Ti2C (Fd-3m), neutral Ti interstitial, 24-atom cell, C-rich; DFT-PBE; formation enthalpy 5.93 eV
gallium(II) selenide, neutral Se vacancy (V<sub>Se</sub>) in a sheet, 36-atom host supercell; DFT-r2SCAN; thickness d from the bottommost to the topmost atom 4.981 Å; avg. 1NN radial relaxation around the defect (+ outward, − inward) -0.248 Å; largest host-atom relaxation distance 0.301 Å
Hf<sub>6</sub>CN<sub>5</sub> (C2/m); WC; DOS within ~0.4 eV of E<sub>F</sub> 0.257 states/eV per atom
matlockite-type SrFI; PBE+D3(BJ); a-axis length 4.243 Å; lattice constant c 8.751 Å; density 4.922 g/cc; mean nearest-neighbor separation 2.811 Å; mean interlayer distance 8.751 Å [expt.: a = 4.253, c = 8.833 Å (PbFCl type)]
cadmium(II) chloride (R-3m), 2D sheet, layer count 2; DFT (LDA); electron affinity 4.03 eV
Ga<sub>3</sub>PAsSb (P3m1), neutral Ga vacancy (V<sub>Ga</sub>) (next to 3 As and 1 Sb), 24-atom cell, chemical potentials of the pure elements; PET-OMat-S (machine-learned potential); formation enthalpy 2.31 eV
rutile vanadium dioxide(001) slab, 4.3 Å thick film; DFT-PBE; surface formation energy 1.42 J m-2
TiZrSrBaO<sub>6</sub> (Pmmm); DFT-PBE (remark: doubtful: it includes the strain energy of another functional's geometry); Ba<sub>2</sub>ZrTiO<sub>6</sub>–Sr<sub>2</sub>ZrTiO<sub>6</sub> mixing energy (P4/mmm endmembers as reference) 2.230 meV per atom
Co<sub>2</sub>EuSi<sub>2</sub>(101) slab (I4/mmm), 3.6 Å thick film; PET-OMat-S (machine-learned potential); surface formation energy 1.68 J m-2
MgZnGeS4 (Imma); MACE-MPA-0 (machine-learned potential); bulk modulus 67 GPa
pyrite-type OsS2 (Pa-3), (001) surface, 8.4 Å film; DFT-r2SCAN; electron affinity 4.16 eV
pyrite-type palladium diantimonide; PET-OMat-S (machine-learned potential); atomic volume 23.6 Å³ per atom [expt.: volume 22.51 Å³/atom (diffraction)]
Ga<sub>4</sub>In<sub>2</sub>PSb<sub>5</sub> (Pm), neutral P-on-Ga antisite defect (P<sub>Ga</sub>) (site 4 of 4), 24-atom host supercell; DFT-PBE; DOS within ~0.4 eV of E<sub>F</sub> 0.158 states/eV per atom
CdMgF<sub>4</sub> (Cmmm); HSE06@PBE; computed electronic band gap 6.27 eV
RuNiAl2 (P4/mmm), (110) surface, 6.4 Å film; DFT-PBE; mean nearest-neighbor separation 2.518 Å; film thickness measured between the outermost atomic centers 4.271 Å; shortest interatomic distance 2.446 Å
Ti<sub>4</sub>TeS<sub>3</sub> (P-6m2), W substituting for Ti (W<sub>Ti</sub>) (3-fold site), 6.25% W doping; DFT-PBE; DOS within ~0.4 eV of E<sub>F</sub> 0.725 states/eV per atom